Calculated properties

[PET-OMAD-S (machine-learned potential)] Ag2ZnTiS2Te2 (Fmm2): wavenumber of the lowest-lying optical phonon at the Brillouin zone centre (negative if imaginary) = 27.00 cm-1
[SG4] ordered AlAs0.75Sb0.25 (P3m1): formation enthalpy = -0.24 eV/atom
[GGA-PBEsol] Pb2HgSn3Se6 (C2/m), -3% uniaxial strain along [010]: wavenumber of the lowest-lying optical phonon at the Brillouin zone centre (negative if imaginary) = 28.35 cm-1
[HSEsol] Fr2MnI2Cl4 (I4/mmm), +1% biaxial strain in the (001) plane: magnetic moment per atom = 0.33 μB/atom
[HISS] Ca3Mg3La4 (P2/m) (remark: doubtful: the cells may differ in a second way, such as a distortion that only some of them made, so their differences needn't come from the stated change): density of states within about 0.4 eV of the Fermi energy = 0.942 states/eV per atom
[r2SCANh] MnS (Cmc21), on the lattice of MnSe: theoretical band gap Eg = 3.35 eV
[r²SCAN] Ca3MgSe4 (Pm-3m): atomic volume = 25.0 Å3/atom
[r²SCAN] In2Ga3AsBi4 (R3m), on the lattice of In2Al3AsBi4 (remark: without LO-TO splitting): maximum zone-center phonon frequency (no LO-TO splitting) = 203 cm-1
[HSE06] Y2ScInN4 (P4/mmm): theoretical band gap Eg = 0.72 eV
[PBEsol+DMFT] Y2HfNbSi2 (P-4m2): maximum PM-phase persistent d-shell moment = 0.130 Bohr magnetons, largest instantaneous d-shell magnetic moment = 1.742 Bohr magnetons, effective mass enhancement = 1.032
[HSE06] In4HfO8 (C2/m): atomic volume = 14.6 Å3/atom
[LAK] tantalum trialuminide (Pm-3m): atomic volume = 15.9 Å3/atom [lab value: TaAl3 (I4/mmm): volume 15.75 Å³/atom (293 K, diffraction)]
[PET-OMat-S (machine-learned potential)] Ti4NiPd (P4/mmm) (remark: without LO-TO splitting): maximum zone-center phonon frequency (no LO-TO splitting) = 305 cm-1
[GGA-PBEsol] Ag2CdGeTeSe3 (Cm): atomic volume = 27.0 Å3/atom
[SCAN] ordered Ba0.5Ca0.5Si2 (C2221) (remark: doubtful: it includes the strain energy of another functional's geometry): formation enthalpy = -0.35 eV/atom
[HSEsol] CdPb4Te5 (I4/mmm): atomic volume = 32.1 Å3/atom